{"compound": "sulvanite copper niobium sulfide", "space_group": "P-43m, #215", "method": "r2SCAN meta-GGA", "electron effective mass [electron masses]": 1.19}
{"compound": "SbAlNAs", "space_group": "P3m1", "method": "PET-OMat-S (machine-learned potential)", "formation energy [eV per atom]": 0.05}
{"compound": "WSSe", "system": "two-dimensional (2D) nanosheet, +3% uniaxial strain in its plane, at right angles to a shortest lattice vector", "method": "PBE0@PBE", "ionization energy [eV]": 5.96}
{"compound": "NiO", "space_group": "Fm-3m", "system": "+2.4% biaxial strain in the (001) plane", "method": "SCAN", "remark": "not the ground state; doubtful", "largest spin moment on one atom [μB]": 1.704, "experiment": "unstrained NiO (Fm-3m): ordered moment 1.9 μB (for Ni)"}
{"compound": "cubic BZO", "space_group": "Pm-3m, #221", "method": "DFT-LDA", "remark": "without LO-TO splitting", "highest zone-center phonon [cm⁻¹]": 524, "experiment": "highest zone-centre phonon 516 cm⁻¹ (cubic perovskite, single crystal, infrared reflectivity with Kramers-Kronig analysis)"}
{"compound": "wolframite nickel(II) tungstate", "system": "no spin", "method": "r2SCAN meta-GGA", "calculated band gap [eV]": 0.00, "experiment": "NiWO4 (P2/c): optical gap 3.0 eV (from a Tauc plot that assumes an indirect gap, at room temperature, by optical absorption, on a platelet of compacted powder)"}
{"compound": "stishovite (silicon dioxide)", "space_group": "P4_2/mnm, #136", "system": "at 4 GPa", "method": "PBE+D3(BJ)", "volume [Å³ per atom]": 7.8, "experiment": "SiO2 (P42/mnm) at ambient pressure: volume 7.79 Å³/atom (diffraction)"}
{"compound": "SrCdPF", "space_group": "P4/nmm", "method": "rVV10", "bulk modulus [GPa]": 55}
{"compound": "BiSbSeTe2", "space_group": "Pm, #6", "method": "PBEsol+D3", "remark": "doubtful: it includes the strain energy of another functional's geometry", "formation energy [eV per atom]": -0.23}
{"compound": "ReWS2Se2", "space_group": "P-6m2, #187", "system": "+2% uniaxial strain along [1-100]", "method": "rev-vdW-DF2", "calculated band gap [eV]": 0.00}
{"compound": "ordered Ca0.5Ba0.5SnO3", "space_group": "Amm2, #38", "system": "at 8 GPa", "method": "GGA-PBE", "lattice constant a [Å]": 4.095, "lattice constant b [Å]": 8.003, "lattice constant c [Å]": 8.153, "density [g/cm³]": 6.350, "mean distance to the nearest neighbour [Å]": 2.144, "mean distance from the Ba site to its 8 nearest neighbours [Å]": 2.765}
{"compound": "ordered Sn0.25Si0.75O2", "space_group": "Immm, #71", "method": "r2SCAN meta-GGA", "volume [Å³ per atom]": 8.9}
{"compound": "AuAgSc2", "space_group": "Fm-3m, #225", "method": "GGA-PBE", "elastic constant C44 [GPa]": 46.12, "Poisson's ratio (Hill average)": 0.341, "longitudinal speed of sound in a polycrystal [km/s]": 4.093, "transverse speed of sound in a polycrystal [km/s]": 2.008, "elastic Debye temperature [K]": 247.6}
{"compound": "BaPbRu2O6", "space_group": "Imm2", "method": "DFT-LDA", "magnetic moment [μB per atom]": 0.22}
{"compound": "Mn2CoPtNi4", "space_group": "Pmm2", "method": "PET-OMat-S (machine-learned potential)", "bulk modulus [GPa]": 163}
{"compound": "ScSbTe3", "system": "two-dimensional (2D) nanosheet", "method": "GGA-PBEsol", "remark": "doubtful", "ionization energy [eV]": 4.50}
{"compound": "ordered Sn0.25Ge0.25Si0.5O2", "space_group": "I-4m2, #119", "method": "GGA-PBE", "volume [Å³ per atom]": 10.5}
{"compound": "LaYRh6Sn4", "space_group": "P6/mmm, #191", "method": "rev-vdW-DF2", "remark": "doubtful", "density of states within about 0.4 eV of the Fermi level [states/eV per atom]": 0.395}
{"compound": "TaSnSe4", "space_group": "P2/m", "method": "PET-OMat-S (machine-learned potential)", "remark": "doubtful: it includes the strain energy of another functional's geometry", "formation energy [eV per atom]": -0.53}
{"compound": "MgZn3S4", "space_group": "Pm-3m", "system": "at 5 GPa", "method": "PBE+D3(BJ)", "remark": "doubtful", "density of states within about 0.2 eV of the Fermi level [states/eV per atom]": 0.073}
{"compound": "CeYCo4Si4", "space_group": "C2/m, #12", "system": "+2% biaxial strain in the (001) plane, other dimensions held", "method": "PET-OMat-S (machine-learned potential)", "energy relative to the unstrained cell [meV/atom]": 11.59, "mean in-plane stress, positive in tension [GPa]": 5.903}
{"compound": "ordered CdS0.5Se0.5", "system": "two-dimensional (2D) nanosheet", "method": "HSE06 hybrid DFT", "electron affinity [eV]": 4.10}
{"compound": "RuNi2Ga", "space_group": "Fm-3m, #225", "system": "at 12 GPa", "method": "GGA-PBEsol", "density of states within about 0.2 eV of the Fermi level [states/eV per atom]": 1.397, "mean Fermi velocity [10⁵ m/s]": 1.531, "spin polarisation near the Fermi level [%]": -43.16, "largest spin moment on one atom [μB]": 0.594}
{"compound": "HfVSe4", "space_group": "Cmmm, #65", "system": "+1% uniaxial strain along [100]", "method": "GGA-PBEsol", "lattice constant a [Å]": 8.734, "lattice constant b [Å]": 8.786, "lattice constant c [Å]": 3.577, "density [g/cm³]": 6.598, "mean distance to the nearest neighbour [Å]": 2.498, "shortest distance from Hf to its first shell of neighbours [Å]": 2.578}
{"compound": "rocksalt zirconium monocarbide", "system": "+3% uniaxial strain along [001]", "method": "GGA-PBE", "remark": "without LO-TO splitting", "highest zone-center phonon [cm⁻¹]": 431, "experiment": "unstrained ZrC (Fm-3m): zone-centre TO phonon 13 THz (zone-centre optical mode, TO and LO not distinguished)"}
{"compound": "GaInBN3", "space_group": "P3m1, #156", "method": "HSE06@PBE", "calculated band gap [eV]": 1.81}
{"compound": "lutetium scandate (LuScO3)", "space_group": "R3m, #160", "system": "+1.5% uniaxial strain along [0001]", "method": "rev-vdW-DF2", "energy relative to the unstrained cell [meV/atom]": 1.791, "uniaxial stress, positive in tension [GPa]": 2.562}
{"compound": "In2GaAl3N6", "space_group": "Cm, #8", "method": "DFT-LDA", "calculated band gap [eV]": 1.45}
{"compound": "MgNiO2", "space_group": "C2/m", "method": "rigid-ion Morse (force field)", "volume [Å³ per atom]": 9.4}
{"compound": "HfTaS2Se2", "system": "two-dimensional (2D) nanosheet", "method": "WC", "density of states within about 0.2 eV of the Fermi level [states/eV per atom]": 0.339}
{"compound": "Ge2As2Te5", "space_group": "P-3m1, #164", "system": "-1% biaxial strain in the (0001) plane", "method": "rev-vdW-DF2", "lattice constant a [Å]": 4.108, "lattice constant c [Å]": 16.87, "density [g/cm³]": 6.287, "mean distance to the nearest neighbour [Å]": 2.903, "shortest distance from Ge to its first shell of neighbours [Å]": 2.945, "longest distance from Ge to its first shell of neighbours [Å]": 2.971, "experiment": "unstrained Ge2As2Te5 (trigonal, P-3m1): a = 4.084, c = 17.01 Å, density 6.3 g/cm³ (X-ray density)"}
{"compound": "ordered In0.5Sc0.5N", "space_group": "C2/m, #12", "method": "GGA-PBE", "density [g/cm³]": 6.332, "mean distance to the nearest neighbour [Å]": 2.280, "lattice constant a [Å]": 10.82, "lattice constant b [Å]": 3.270, "lattice constant c [Å]": 5.639, "β of the conventional cell [°]": 99.25}